DFT results

r2SCAN+rVV10 predicts that the calcium indium telluride CaIn₂Te₄ in Cccm, orthorhombic has a conduction-band effective mass of 0.31 mₑ.

In experiments on YbAuBi (F-43m), the volume is 26.74 Å³/atom (diffraction). r2SCAN+rVV10 predicts that intermetallic YbAuBi in P6₃mc, hexagonal has an atomic volume of 25 Å³/atom.

r2SCAN meta-GGA gives intermetallic Mg₂Pd₅Hg₂Cd in P4/mmm, tetragonal a D_calc of 10.92 g cm⁻³, an energy relative to competing phases of 38 meV atom⁻¹, a cohesive energy per atom of 3.07 eV/atom and a N(E_F) of 0.23 per eV per atom.

r2SCAN meta-GGA predicts that intermetallic Na₃Sm₂Tl₄ in P3̄m1, trigonal (remark: 4f moments left out) has a net spin moment of 0.0 μB per atom.

Experiment gives Pb6(Te2O6)(TeO3)2Br4 (monoclinic) a density of 7.295 g/cm³ (single crystal, calculated from X-ray cell). r2SCAN+rVV10 gives Pb₆(Te₂O₆)(TeO₃)₂Br₄ in C2/m, monoclinic a D_calc of 7.41 g cm⁻³, an energy relative to competing phases of -11 meV atom⁻¹ and a cohesive energy per atom of 3.91 eV/atom.

In experiments on CdIn2Se4 (P-42m), the band gap is 1.55 eV (photocurrent spectral response in a photoelectrochemical cell). HSE06 hybrid DFT predicts that spinel CdIn₂Se₄ has a calculated band gap of 1.1 eV.

r2SCAN meta-GGA predicts that intermetallic YSn in Pnma, orthorhombic has a D_calc of 5.66 g cm⁻³, a cohesive energy per atom of 4.47 eV/atom and a N(E_F) of 0.316 per eV per atom.

strained cells' stresses (r2SCAN+rVV10) gives InSCl in P2₁/m, monoclinic (temperature: 300, bands: hse06, carriers: electrons, doping: 19) a longitudinal elastic constant supplied to AMSET of 44 GPa.

r2SCAN meta-GGA predicts that HfGeTe3Se in P21/m has an E_f of -0.6 eV/atom.

r2SCAN meta-GGA predicts that AgAuF2 in I-42d has an atomic volume of 15 Å³/atom.

Experimentally, BiTe (P-3m1) has a volume of 33.89 Å³/atom (diffraction). r2SCAN+rVV10 predicts that tsumoite (BiTe) has an atomic volume of 35 Å³/atom.

r2SCAN meta-GGA predicts that cubic ReO3 in Pm-3m has a net spin moment of 0.0 μB per atom.

r2SCAN meta-GGA predicts that the cesium mercury arsenide CsHgAs in Cmcm, orthorhombic (remark: without LO-TO splitting) has a highest optical phonon frequency at Γ of 228 1/cm.

r2SCAN meta-GGA predicts that RbHSO₃ in R3m, rhombohedral has a D_calc of 3.03 g cm⁻³, an energy relative to competing phases of 94 meV atom⁻¹ and a cohesive energy per atom of 3.95 eV/atom.

r2SCAN+rVV10 predicts that the cesium sodium rhodium chloride Cs₂NaRhCl₆ in Fm3̄m, cubic has an atomic volume of 26 Å³/atom.

r2SCAN+rVV10 gives GeBr₂ in P3̄m1, trigonal a net spin moment of 0.0 μB per atom.

r2SCAN meta-GGA gives LiCaTaS4 in Pnma a D_calc of 3.46 g cm⁻³, an energy relative to competing phases of 19 meV atom⁻¹ and a cohesive energy per atom of 4.92 eV/atom.

r2SCAN, with half a hole predicts that (HF)3(NF3) in R3 (element: N, hole: half) has a N K-edge position E_0 (first inflection, half core hole) of 405.50 eV, an energy of the first N K-edge XANES peak in the half-core-hole approximation of 405.90 eV, a σ_abs at the first N K-edge peak (0.5 core hole) of 26.585 Mb and a highest-intensity N K-edge XAS peak position (HCH) of 405.90 eV.

HSE06 hybrid DFT gives TlNbOF₄ in Ama2, orthorhombic a calculated band gap of 4.1 eV.

r2SCAN meta-GGA gives the zirconium tantalum phosphide ZrTa₃P₄ in P6̄m2, hexagonal a D_calc of 9.52 g cm⁻³, an energy relative to competing phases of 109 meV atom⁻¹, a cohesive energy per atom of 6.44 eV/atom and a N(E_F) of 0.57 per eV per atom.

DD-r2SCANH with spin-orbit coupling predicts that CsAuO in Cmcm has an excess of the smallest direct bandgap over the fundamental bandgap at the DD-r2SCANH level of 0.06 eV.

r2SCAN meta-GGA predicts that the lutetium palladium oxide Lu₂PdO₄ in Cmce, orthorhombic has an E_f of -2.9 eV/atom.

As measured, K2PtI6 (Fm-3m) has a density of 4.96 g/cm³ (298 K). r2SCAN meta-GGA predicts that vacancy-ordered double perovskite K₂PtI₆ in Fm3̄m, cubic has a D_calc of 4.80 g cm⁻³, an energy relative to competing phases of 15 meV atom⁻¹ and a cohesive energy per atom of 2.53 eV/atom.

HSE06 hybrid DFT predicts that SrCuTeF in P4/nmm has a calculated minimum direct band gap of 2.54 eV.